Calculated properties

rVV10 predicts that Ti2SnZrTe8 (C2/m) has a ΔH_f of -0.52 eV atom⁻¹.
PET-OMAD-S (machine-learned potential) predicts that ZnMgNa2As2 (P-4m2) has a ΔH_f of -0.52 eV atom⁻¹.
r²SCAN predicts that AgCNS (R3m) has a ΔH_f of 0.19 eV atom⁻¹. In the lab, AgCNS (C2/c) shows a formation enthalpy of 88 kJ/mol (298 K).
r²SCAN predicts that KBO2 (I-42d) has a ΔH_f of -2.25 eV atom⁻¹. In the lab, KBO2 (R-3c) shows a formation enthalpy of -981.6 kJ/mol (298.15 K).
PET-MAD-S 1.6 (machine-learned potential) predicts that Ca2NF (R-3m) has a ΔH_f of -2.28 eV atom⁻¹.
r²SCAN gives Cd4HgSe4Te (Imm2) a ΔH_f of -0.61 eV atom⁻¹.
optPBE-vdW predicts that Al5InAs6 (C222) has a ΔH_f of -0.50 eV atom⁻¹.
r²SCAN predicts that FeMnV2 (Fm-3m) (remark: doubtful) has a ΔH_f of -0.16 eV atom⁻¹.